Calculations on the ScPd₄Au₃ (100) surface (space group I4/mmm, no. 139) (10.2 Å thick layer) with PBEsol yield a D(E) averaged from about 0.2 eV below to about 0.2 eV above EF of 0.301 states/eV per atom. With r²SCAN, we obtain for a neutral Ti vacancy (site 2 of 2) in Ti4Ta3NbC8 (space group P-1) (32-atom cell, from the pure elements) a ΔEf of 6.7 eV. With r²SCAN, we obtain for a neutral Pt vacancy defect in SrPtZn (space group P4/nmm, no. 129) (24-atom host supercell, chemical potentials taken from the elemental phases) a ΔEf of 2.5 eV. Calculations on a Bi-on-Te substitution in CsLaTe₂ (space group P6₃/mmc, no. 194) (25% Bi doping) with HSE06 yield a calculated largest gap near EF of 0.564 eV and a calculated E_gap (HOMO-LUMO) of 0.000 eV. Calculations on Sr₄Ni₄Sn₂SiGe₅ (space group Cm, no. 8) with LDA (remark: doubtful: it includes the strain energy of another functional's geometry) yield an energy relative to the composition-weighted average of Sr₂Ni₂SnSi₃ and Sr₂Ni₂SnGe₃ in their Cm forms of 6.963 meV/atom. With PBEsol, we obtain for Ag₂Zn₇ (space group P3̄1m, no. 162) a D(E) averaged from about 0.4 eV below to about 0.4 eV above EF of 0.288 states/eV per atom. With PBEsol, we obtain for Ba₆Os₂N₆O (space group R3̄, no. 148) a D(E) averaged from about 0.4 eV below to about 0.4 eV above EF of 0.600 states/eV per atom, a spin polarization near the Fermi level of 6.40 % and a maximum spin magnetic moment on a single atom of 0.029 μ_B. With PET-OMAD-S+D3(BJ) (machine-learned potential), we obtain for Mo2SSe2Te (space group Cm) (remark: without LO-TO splitting) an ω_max(Γ) of 402 cm⁻¹. Calculations on a neutral As vacancy defect (site 4 of 7) in Al₆BAs₇ (space group R3m, no. 160) (cell size N_atoms = 56) with HLE16 yield a maximum spin magnetic moment on a single atom of 0.105 μ_B. With PBEsol, we obtain for the V₅Au (100) surface (space group Cmmm, no. 65) (6.5 Å thick layer) a surface energy σ of 2.7 J/m². Calculations on karrooite (MgTi₂O₅) with r²SCAN yield a unit cell dimension a of 3.729 angstrom, a unit cell dimension b of 9.725 angstrom and a length of lattice vector c of 10.01 angstrom. When it is measured, a = 3.745, b = 9.749, c = 9.991 Å (powder XRD, on the paper's own axes). With PBEsol, we obtain for VNbO4 (space group C2/m) an enthalpy of formation of -2.6 eV/atom.